{"formula": "ZrTiSi", "sg": "Ima2", "xc": "DFT (PBEsol)", "remark": "without LO-TO splitting", "ω_max(Γ) [cm^-1]": 395}
{"formula": "ZrSi2O6", "sg": "P-31m", "xc": "DFT (PBEsol)", "remark": "without LO-TO splitting", "ω_max(Γ) [cm^-1]": 810}
{"formula": "ScSnIO6", "sg": "P312", "xc": "hybrid DFT (HSE06)", "remark": "without LO-TO splitting", "ω_max(Γ) [cm^-1]": 699}
{"formula": "K4TeSe", "sg": "P4/mmm", "xc": "PBEsol+D3(BJ)-ATM", "C33 [GPa]": 29.78, "C44 [GPa]": 7.51, "ν_VRH": 0.312, "v_L (polycrystal) [km/s]": 3.287, "polycrystalline shear wave velocity [km/s]": 1.718, "θ_D^el [K]": 170.1}
{"formula": "Ca2CdZnTe4", "sg": "I-4", "xc": "DFT (PBEsol)", "θ_D^el [K]": 108.2}
{"formula": "Zn2Cd2SeTe3", "sg": "Amm2", "xc": "DFT (PBEsol)", "incompressibility [GPa]": 48}
{"formula": "KRhSSe", "sg": "R3m", "xc": "PET-MAD-S 1.6 (machine-learned potential)", "incompressibility [GPa]": 62}
{"formula": "metacinnabar (HgS)", "case": "-0.5% [001] uniaxial strain", "observed": "HgS (F-43m): optical gap 0.54 eV (film, absorption edge from transmission and reflection)", "xc": "hybrid DFT (HSE06)", "calculated minimum direct band gap [eV]": 0.401, "energy difference ΔE with respect to the unstrained lattice [meV/atom]": 0.102, "axial stress under uniaxial loading (tensile positive) [GPa]": -0.243}
{"formula": "SrLa2Se2F4", "sg": "I4/mmm", "xc": "DFT (LDA)", "calculated minimum direct band gap [eV]": 1.332}
{"formula": "B3 MgSe", "observed": "MgSe (phase not stated): refractive index 2.48 (at 589 nm)", "xc": "HSE06+BSE", "n at 589 nm including e–h interaction": 2.452}
{"formula": "MgZnO2", "sg": "P4/mmm", "xc": "PBEsol+D3(BJ)", "E_f [eV/atom]": -2.27}
{"formula": "RbO2Cl", "sg": "Cmcm", "case": "-0.5% biaxial strain in the (001) plane", "xc": "DFT (r2SCAN)", "mean atomic volume [Å^3/atom]": 19.9}